[PET-OMat-S (machine-learned potential)] Sn3RuSr in I4mm, tetragonal: lowest ω_opt(Γ) (< 0 if imaginary) = 58.42 cm-1
[r²SCAN] TaAgSe3 in Cmcm, orthorhombic: DOS within ~0.2 eV of EF = 0.041 states/eV per atom
[LC-ωPBE] LaKSi2O6 in Fm-3m, cubic: Debye temperature (elastic) = 838.1 K
[PET-MAD-S 1.6+D3(BJ) (machine-learned potential)] 1T-HfS2 in P-3m1: atomic volume = 22.4 Å^3/atom
[PBEsol] ZnSiSe3 in R-3: C13 = 10.64 GPa, C33 = 24.63 GPa, C44 = 4.47 GPa, VRH Poisson's ratio = 0.295
[r²SCAN] Fe4Ga4SiGe in C2/m (remark: not the ground state): atomic volume = 14.3 Å^3/atom
[HSE06] MnAu4 in I4/m: atomic volume = 17.3 Å^3/atom
[r²SCAN] SnZnCu2Se3S in Cm, monoclinic: mean distance between the zinc site and the 4 closest atoms = 2.442 angstrom
[PBEsol] Mg2CdHgTe4 in P3m1, -1% biaxial strain in the (0001) plane: lowest ω_opt(Γ) (< 0 if imaginary) = 20.67 cm-1
[PBEsol] InAl2NAs2 in Imm2: ΔEf = -0.43 eV per atom
[r²SCAN] LiLuZn in P-62m: DOS within ~0.2 eV of EF = 0.716 states/eV per atom
[HSE06] Rh2WMg in P4/mmm, tetragonal, (100) in-plane biaxial strain of +4.5%: calculated band-gap energy = 0.00 eV
[PET-OMat-S (machine-learned potential)] WV3 in Fm-3m, cubic: atomic volume = 14.1 Å^3/atom
[r²SCAN+SOC] In3Sc2Os in P4/mmm: ΔEf = -0.35 eV per atom
[r²SCAN] CoKSe2 in R3m, rhombohedral: crystal density = 4.999 g/cc, average nearest-neighbor distance ⟨dNN⟩ = 2.631 angstrom, lattice parameter a = 3.669 angstrom, c-axis length = 21.88 angstrom, mean distance between the cobalt site and the 6 closest atoms = 2.436 angstrom
[PET-OMat-S (machine-learned potential)] PdSn2 in Fm-3m: atomic volume = 23.6 Å^3/atom; vs measured: PdSn2 (I41/acd): volume 21.37 Å³/atom (diffraction)